Formula & Space group & Case & Theory & Remark & Average volume per atom [Å³/atom] & measured \\
\hline
ordered GaTe₀.₅S₀.₅ & P6₃mc & +2.4% (0001) biaxial strain & HSE06+D3 & - & 27.7 & - \\
MoIr & P4/mmm & - & DFT-PBEsol & - & 14.6 & MoIr (Pmma): volume = 14.64 Å³/atom (diffraction) \\
Cu₂Zn₃ & R3̄m & - & hybrid DFT (HSE06) & - & 13.3 & - \\
Mo₃S₃Se₂Te & Cm & -0.75% (001) biaxial strain & rVV10 & - & 20.6 & - \\
Ta₂VCo₂Ni & C2/m & - & r2SCAN+rVV10 & - & 12.9 & - \\
Pt₄SO₃ & I4̄2m & - & DFT (r2SCAN) & - & 14.2 & - \\
SrLaAuGa & F4̄3m & - & SCAN & - & 27.0 & - \\
CaLaIn₄ & Imm2 & -2% uniaxial deformation along [100] & PET-MAD-S 1.6 (machine-learned potential) & - & 27.1 & - \\
TaCuGe & P6₃/mmc & - & DFT-PBEsol & - & 14.4 & - \\
Y₂Ag₃ & I4/mmm & - & r2SCAN+D3(BJ)-ATM & - & 22.0 & - \\
KNa2YCl6 & R3 & - & DFT (r2SCAN) & - & 28.2 & - \\
InGaZnO₄ (IGZO) & R3m & -0.5% (101̄0) biaxial strain & DFT (r2SCAN) & - & 11.7 & - \\
Al5P2As3 & Cm & - & DFT-PBEsol & - & 21.8 & - \\
In3Ga3Se2STe3 & P1 & - & DFT (LDA) & doubtful: it relaxed to a cell whose proportions differ from the given one's by over 8% & 26.5 & - \\
In2PSb & Pmc21 & - & DFT (r2SCAN) & - & 30.2 & - \\
RbScIn₂Cl₆ & R3 & - & DFT-PBEsol & - & 31.6 & - \\
Bi2O2S & P-3m1 & - & DFT-PBEsol & - & 18.2 & - \\
Ta3NbRh4In2 & Amm2 & +1.6% biaxial strain in the (010) plane & DFT (r2SCAN) & - & 17.2 & - \\
SiTe₂ (silicon ditelluride) & Ibam & +0.75% (001) biaxial strain & HSE06+D3(BJ) & - & 31.5 & - \\
In₃Ga₂P₂Sb₃ & R3m & -1% uniaxial deformation along [0001] & DFT (r2SCAN) & - & 28.8 & - \\
BaCdBiBr & R3̄m & - & hybrid DFT (HSE06) & - & 36.4 & - \\
B₃N₂P & I4̄m2 & -2.4% uniaxial deformation along [110] & PET-MAD-S 1.6 (machine-learned potential) & - & 7.5 & - \\
La₃Fe₆SiGe₂ & C2/m & - & PET-OMat-S (machine-learned potential) & - & 19.0 & - \\
PdGe₂ & Pnnm & - & DFT (r2SCAN) & - & 17.6 & - \\
ZrNbV4 & F-43m & - & PET-OMat-S (machine-learned potential) & - & 15.9 & - \\
Co₇Al & Fm3̄m & - & PET-OMat-S (machine-learned potential) & - & 11.1 & - \\
HfNb2C3 & P-3m1 & - & DFT-PBEsol & - & 11.4 & - \\
Ru2GaAl & Fm-3m & - & PET-OMAD-S (machine-learned potential) & - & 13.2 & - \\
A15 Nb₃Rh & - & +1% uniaxial deformation along [110] & PET-OMat-S (machine-learned potential) & - & 17.4 & unstrained Nb3Rh (Pm-3n): volume = 16.73 Å³/atom (diffraction) \\
InB₂As₃ & I4̄m2 & - & PET-OMAD-S (machine-learned potential) & - & 17.6 & - \\
TiWPtAl₃ & Amm2 & -3% uniaxial deformation along [010] & DFT-PBEsol & - & 14.8 & - \\
CdY₂Ag & P4/mmm & - & DFT (r2SCAN) & - & 24.9 & - \\